- CaFeSi2O6 [C2/c], -0.75% uniaxial strain along [001]: r2SCAN lattice constant a 9.871 Å, lattice constant b 9.007 Å, lattice constant c 5.164 Å, density 3.692 g/cm³, mean distance to the nearest neighbour 1.734 Å, shortest distance from Si to its first shell of neighbours 1.592 Å; vs measured: CaFeSi2O6 (C2/c): a = 9.845, b = 9.029, c = 5.245 Å (single crystal, 298 K, single-crystal X-ray diffraction, on the paper's own axes); unstrained CaFeSi2O6 (hedenbergite, C2/c): density = 3.5 g/cm³ (relative density of natural mineral)
- Sc5YN6 [C2/m], uniaxially strained by +2% along [100]: PBEsol lattice constant a 14.27 Å, lattice constant b 3.196 Å, lattice constant c 6.406 Å, density 4.651 g/cm³, mean distance to the nearest neighbour 2.230 Å, shortest distance from Y to its first shell of neighbours 2.321 Å
- Na2LiCo3O6 [C2/m]: PBE lattice constant a 13.14 Å, lattice constant b 2.906 Å, lattice constant c 6.066 Å, density 4.877 g/cm³, mean distance to the nearest neighbour 2.014 Å, β of the conventional cell 106.7 °
- Zn3Al2Ge3N8 [Pm]: PBEsol lattice constant a 5.570 Å, lattice constant b 3.164 Å, lattice constant c 10.42 Å, density 5.248 g/cm³, mean distance to the nearest neighbour 1.854 Å, β of the conventional cell 90.22 °